Comparing methods with experiment: volume

CoP3 (Im-3). Calculations give 14.21 Å³/atom with r2SCAN, 14.39 Å³/atom with PBE, 13.93 Å³/atom with PBEsol, 14.51 Å³/atom with BEEF-vdW and 14.02 Å³/atom with PBE0. Experiment gives 14.33 Å³/atom (diffraction).

Sm2Cu(SO4)2(TeO3)2 (P-1). Calculations give 13.81 Å³/atom with r2SCAN+U and 13.8 Å³/atom with r2SCAN. Measurements give 13.80 Å³/atom (298 K, diffraction).

ErHP4O12 (P21/c). Calculations give 12.63 Å³/atom with r2SCAN. Experiment gives 12.63 Å³/atom (diffraction).

C2H7B7P2ICl (P21/c). Calculations give 14.42 Å³/atom with r2SCAN and 13.02 Å³/atom with r2SCAN+rVV10. In the lab it is 13.39 Å³/atom (150 K, diffraction).

C6H11I3N2O (P21/c). Calculations give 15.95 Å³/atom with PET-OMat-S (machine-learned potential), 14.1 Å³/atom with PBEsol, 16.09 Å³/atom with HSE06, 14.6 Å³/atom with r2SCAN and 12.59 Å³/atom with LDA. In the lab it is 13.64 Å³/atom (150 K, diffraction).

Eu2PBr (R-3m). Calculations give 29.6 Å³/atom with SevenNet-0 (machine-learned potential), 26.54 Å³/atom with PBEsol, 29.57 Å³/atom with MACE-MPA-0 (machine-learned potential), 28.32 Å³/atom with r2SCAN+rVV10 and 28.79 Å³/atom with r2SCAN. Experiment gives 30.39 Å³/atom (diffraction).

C12H14N2O2S4 (P21/c). Calculations give 10.78 Å³/atom with r2SCAN+D3(BJ), 11.16 Å³/atom with HSE06+D3, 10.63 Å³/atom with r2SCAN+rVV10 and 10.68 Å³/atom with rVV10. In the lab it is 11.36 Å³/atom (296 K, diffraction).

LuAsO4 (I41/amd). Calculations give 12.51 Å³/atom with r2SCANh, 12.57 Å³/atom with r2SCAN, 12.28 Å³/atom with LDA, 12.67 Å³/atom with PBEsol and 12.67 Å³/atom with HSE06. In the lab it is 12.53 Å³/atom (diffraction).

C2H3Cd2N3O5S (C2/c). Calculations give 11.31 Å³/atom with r2SCAN+rVV10. Experiment gives 11.53 Å³/atom (298 K, diffraction).

Pb5Al3F19 (I4cm). Calculations give 13.73 Å³/atom with r2SCAN. Experiment gives 13.38 Å³/atom (160 K, diffraction).

Ca5(AsO4)3F (P-1). Calculations give 13.34 Å³/atom with r2SCAN. In the lab it is 13.46 Å³/atom (diffraction).

K3Nb3O6(BO3)2 (P31m). Calculations give 13.13 Å³/atom with r2SCAN+rVV10, 13.17 Å³/atom with PBEsol, 13.23 Å³/atom with HSE06, 13.26 Å³/atom with r2SCAN and 13.67 Å³/atom with PBE. In the lab it is 13.16 Å³/atom (diffraction).

Sn3BrF5 (P21/c). Calculations give 19.55 Å³/atom with r2SCAN. Experiment gives 19.28 Å³/atom (diffraction) and 19.13 Å³/atom (diffraction).

BaGd2Si3O10 (P21/m). Calculations give 13.89 Å³/atom with r2SCAN. Measurements give 13.84 Å³/atom (diffraction).

Th(NO3)2(OH)2·2H2O (C2/c). Calculations give 9.38 Å³/atom with r2SCAN+rVV10 and 10.08 Å³/atom with HSE06. Measurements give 9.71 Å³/atom (110 K, diffraction).

Ba7Sn(BO3)6 (R-3). Calculations give 14.89 Å³/atom with r2SCAN. Measurements give 14.82 Å³/atom (293 K, diffraction).